Simulation summary

orthorhombic AlAsGa$_{6}$Sb$_{6}$ [Imm2], -1% uniaxial strain along [100] | HSE06 | volume 27.9 Å³ per atom
ordered Ga0.5Al0.5Bi [R3m, no. 160] | mBEEF | volume 32.1 Å³ per atom
FeNi3Al4 [P4/mmm], -2.4% biaxial strain in the (100) plane | EAM (force field) (remark: doubtful: this method may have relaxed the cell to another structure than the given one) | volume 14.4 Å³ per atom
monoclinic calcium pyrovanadate [C2/m] | PET-OMAD-S (machine-learned potential) | volume 14.6 Å³ per atom
L10 iron platinum | r2SCAN | volume 13.9 Å³ per atom [experiment: volume = 13.80 Å³/atom (diffraction)]
cubic CaZrF6 [Fm-3m], +1.6% biaxial strain in the (001) plane | PBEsol | volume 19.8 Å³ per atom
Ba2ZnAl [R3m] | HISS | volume 42.7 Å³ per atom
cubic NbTiVW [F-43m] | r2SCAN | volume 15.9 Å³ per atom
rhombohedral Br$_{6}$Pb$_{2}$Sn [R-3m] | rVV10 | volume 35.2 Å³ per atom
rhombohedral Cd$_{2}$Mg$_{2}$S$_{3}$Se [R3m] | r2SCAN+rVV10 | volume 24.6 Å³ per atom
orthorhombic CNTi$_{2}$ [Pmma] | PET-OMat-S (machine-learned potential) | volume 9.9 Å³ per atom
tetragonal At$_{2}$CsFr [P4/mmm], +1.6% biaxial strain in the (001) plane | PET-MAD-S 1.6 (machine-learned potential) | volume 60.1 Å³ per atom